CuHgSI in Pna21, (0 1 0) face, d_slab = 12.5 Å by HISS → valence band maximum below the vacuum level 6.41 eV
Hf2SnSe6 in C2/m by r2SCAN+D3(BJ) → formation energy from the elements -1.15 eV per atom
Hf2As in P31m by r2SCAN meta-GGA → cell length a 7.255 Å, c-axis lattice parameter 3.762 Å
LaScPt2O8 in P-1 by SevenNet-l3i5 (machine-learned potential) (remark: doubtful: it relaxed to a cell whose proportions differ from the given one's by over 8%) → vt (polycrystal) 2.147 km/s, Debye characteristic temperature from elastic data 295.9 K
Sr2Zn4GaSn3 in P-4m2, Bi_{Sn} center (4-fold site), site fraction 1/12 by r2SCAN meta-GGA → cell length a 4.543 Å, c-axis lattice parameter 11.35 Å, doped-site bond distance d_avg, averaged over the 4 nearest neighbours 2.802 Å, relative change in volume per atom 1.000 %
Y2ScTe2 in P4/mbm, Ti_{Y} center, site fraction 1/12 by vdW-DF2 → near-Fermi-level density of states (DOS, window half-width ≈ 0.4 eV) 1.107 states/eV per atom
TaNbInC in P-6m2 by r2SCAN+SOC → near-Fermi-level density of states (DOS, window half-width ≈ 0.2 eV) 0.411 states/eV per atom
V2O5 in Cc, Vac_{O}⁰ center (site 4 of 5), cell size N_atoms = 28 by PBEsol+DMFT → max. long-lived d moment (PM state) 0.855 μ_B, largest instantaneous d-shell magnetic moment 1.640 μ_B
cubic SrFeO3, Cu_{Fe} center, site fraction 1/8 by r2SCAN+rVV10 (remark: doubtful) → near-Fermi-level density of states (DOS, window half-width ≈ 0.4 eV) 0.147 states/eV per atom, spin polarization near EF 17.60 %, net spin magnetisation per cell 25.16 μ_B, largest on-site spin moment 3.231 μ_B
NaAsS2 in C2/c, (001) surface, 13.7 Å film by r2SCAN+rVV10 → conduction band minimum below the vacuum level 3.87 eV
La3Ta2N6, (101)-oriented slab, ca. 12 Å thick, outermost tantalum exchanged for antimony by DFT (PBEsol) → vacuum work function 3.66 eV
Mo6CoAg in Pm-3, Co_{Ag}⁰ center, cell size N_atoms = 32 by r2SCAN meta-GGA → near-Fermi-level density of states (DOS, window half-width ≈ 0.4 eV) 0.852 states/eV per atom, spin polarization near EF -13.53 %, largest on-site spin moment 1.706 μ_B
Sc5GeTe5 in C2/m by HSE06 hybrid DFT (remark: doubtful: it includes the strain energy of another functional's geometry) → formation energy from the elements -1.35 eV per atom
Y3Mg2Ga in C2/m by HSE06 hybrid DFT → volume per atom 25.6 Å³ per atom
Cs2RbInI4 in P2/m, V_{In}⁰ center, cell size N_atoms = 32 by DFT (PBEsol) (remark: doubtful: the moment doesn't fit the electron count, so bands are partly filled on this k-mesh) → calculated largest eigenvalue gap in the neighborhood of the Fermi level 2.748 eV, calculated E_LUMO − E_HOMO 0.000 eV
VCrRuGa in F-43m, (1 1 0) face, d_slab = 8.4 Å by WC (remark: doubtful) → near-Fermi-level density of states (DOS, window half-width ≈ 0.2 eV) 0.680 states/eV per atom, spin polarization near EF -4.42 %, largest on-site spin moment 3.442 μ_B
CuGaSeTe in I212121 by HSE06 hybrid DFT → volume per atom 24.8 Å³ per atom
MoPd7 in I4/mmm, (100) surface, 9.7 Å film by vdW-DF3-opt2 → vacuum work function 5.20 eV
MgCd3STe3 in R3m, (11-20) surface, 11.2 Å film by HISS → calculated minimum vertical band gap 2.576 eV
ScHfIr2 in P4/mmm, (1 1 0) face, d_slab = 8.8 Å by HISS (remark: doubtful) → near-Fermi-level density of states (DOS, window half-width ≈ 0.2 eV) 0.491 states/eV per atom
BaZrN2 in P4/nmm, (100) surface, 6.2 Å film by GW (G₀W₀@r2SCAN) → calculated electronic band gap 2.19 eV [lab value: bulk BaZrN2 (P4/nmm): band gap = 1.97 eV (polycrystal, optical absorption edge)]
ordered In0.25Al0.75P0.25As0.75 in Pmm2, Mg_{Al} center (site 3 of 3), site fraction 1/12 by HSE06 hybrid DFT → calculated largest eigenvalue gap in the neighborhood of the Fermi level 1.842 eV, calculated E_LUMO − E_HOMO 0.000 eV
NbPdZn2, (110)-oriented slab, roughly 8 angstroms thick, using the ordered phase's crystallographic axes, outermost niobium atoms replaced by titanium by DFT (PBEsol) → near-Fermi-level density of states (DOS, window half-width ≈ 0.2 eV) 0.793 states/eV per atom, spin polarization near EF -2.14 %, largest on-site spin moment 0.669 μ_B
HPbSeBr in C2/m, neutral Pb vacancy, 24-atom cell, from the pure elements by r2SCAN+rVV10 → formation energy E_f 2.69 eV
ordered Ba0.5Ca0.5 in P4/nmm, (1 0 0) face, d_slab = 14.0 Å by DFT (PBEsol) → vacuum work function 2.55 eV
Ti5GeSb2 in I4/mcm, (1 0 1) face, d_slab = 11.5 Å by HSE06 hybrid DFT → vacuum work function 3.89 eV
La2AuCu in Pmn21, (1 0 0) face, d_slab = 9.3 Å by DFT (PBEsol) → vacuum work function 3.20 eV
BaPtTe in P63/mmc by DFT (PBEsol) → c44 26.98 GPa, VRH Poisson's ratio 0.309, longitudinal wave velocity of the polycrystalline aggregate 3.359 km/s, vt (polycrystal) 1.767 km/s, Debye characteristic temperature from elastic data 193.5 K
Co2Ni4Cu3Pt in C2 by EAM (force field) → volume per atom 11.4 Å³ per atom
Ge2SiC in Pm, In_{Si} center (next to 3 C), site fraction 1/6 by HSE06 hybrid DFT → near-Fermi-level density of states (DOS, window half-width ≈ 0.4 eV) 0.065 states/eV per atom
Ba2LaTaO6 in R-3, Y_{Ta} center, site fraction 1/4 by DSH → calculated largest eigenvalue gap in the neighborhood of the Fermi level 3.171 eV, net spin magnetisation per cell 2 μ_B, largest on-site spin moment 0.317 μ_B
PtSe2Br2 in C2/m, 2D sheet, 1-layer by rVV10 → cleaving energy 0.37 J m⁻²